tetragonal Cu6TaVTe8 (#115) / MACE-MPA-0 (machine-learned potential) / volume: 27 Å³/atom
monoclinic Ni3Te4 (#12) / LDA / volume: 19 Å³/atom
tetragonal ScAgCu2F8 (#82), +1.2% (001) biaxial strain / GGA-PBEsol / volume: 12 Å³/atom
hexagonal FeNiSb (#189) / MACE-MPA-0 (machine-learned potential) (remark: not the ground state) / volume: 15 Å³/atom
triclinic CaGe2O5 (#2), -0.75% (001) biaxial strain / r²SCAN / volume: 11 Å³/atom; vs expt.: unstrained CaGe2O5 (P-1): volume = 11.35 Å³/atom (diffraction)
tetragonal ScAg5As (#123) / HSE06 / volume: 20 Å³/atom
K5H4Cl (R-3m) / TPSS / volume: 25 Å³/atom
tetragonal Li2MgCdBi2 (#115) / r²SCAN / volume: 26 Å³/atom
tetragonal HfNi6Sb (#123) / N12 / volume: 12 Å³/atom
orthorhombic HfTi2Ga4 (#71) / MACE-MPA-0 (machine-learned potential) / volume: 17 Å³/atom
rhombohedral Pt3Tl2SeS (#160) / MACE-MPA-0 (machine-learned potential) (remark: doubtful: it relaxed to a cell whose proportions differ from the given one's by over 8%) / volume: 24 Å³/atom
orthorhombic Ba2CdAs2 (#72) / HSE06 / volume: 33 Å³/atom; vs expt.: Ba2CdAs2 (Cmc21): volume = 32.18 Å³/atom (150 K, diffraction)
tetragonal Ta5W3 (#123), -2.4% [001] uniaxial strain / PET-OMAD-S (machine-learned potential) / volume: 17 Å³/atom
36H-SiC, +0.5% (0001) biaxial strain / Vashishta (force field) / volume: 10 Å³/atom; vs expt.: unstrained SiC (P3m1): volume = 10.33 Å³/atom (diffraction)
Al4NbC5 (I4/m) / SevenNet-l3i5 (machine-learned potential) / volume: 10 Å³/atom
B1 KBr, -3% [111] uniaxial strain / PET-MAD-S 1.6+D3(BJ) (machine-learned potential) / volume: 35 Å³/atom; vs expt.: unstrained KBr (Fm-3m): volume = 35.94 Å³/atom (diffraction)
tetragonal Sc4CoCu3 (#123), -3.6% (001) biaxial strain / r²SCAN / volume: 16 Å³/atom
cubic ScPb2TaO6 (#225), external pressure of 6 GPa / PET-MAD-S 1.6 (machine-learned potential) / volume: 13 Å³/atom
orthorhombic MoIr2Co (#63) / SG4 / volume: 13 Å³/atom
tetragonal PdAg4Zn4 (#139) / r²SCAN / volume: 15 Å³/atom
antifluorite Mg2C, -1% [111] uniaxial strain / vdW-DF-cx / volume: 14 Å³/atom
orthorhombic TaNiGa (#63) / r²SCAN / volume: 14 Å³/atom
YAg2In2 (I4/mmm) / GGA-PBEsol / volume: 22 Å³/atom
monoclinic Pt2Zr2MoWS12 (#5) / rev-vdW-DF2 / volume: 20 Å³/atom
trigonal ordered In0.5Ga0.5P (#156), -0.75% (0001) biaxial strain / r²SCAN / volume: 23 Å³/atom
tetragonal RuCo2NiAl4 (#123), -1.2% (100) biaxial strain / r²SCAN (remark: doubtful) / volume: 12 Å³/atom
fcc In / r2SCAN+D3(BJ) / volume: 26 Å³/atom; vs expt.: In (I4/mmm): volume = 25.49 Å³/atom (diffraction)
monoclinic ScZr5 (#8), external pressure of 0.5 GPa / GGA-PBEsol / volume: 22 Å³/atom
rock-salt BaO (Fm-3m) / N12 / volume: 21 Å³/atom
rhombohedral LuZnPO (#166), -1.2% [0001] uniaxial strain / MACE-MPA-0 (machine-learned potential) / volume: 16 Å³/atom
cubic NpAl3 (#221) / HSE06 (remark: not the ground state) / volume: 19 Å³/atom
trigonal KYZnCl6 (#149) / GGA-PBEsol / volume: 29 Å³/atom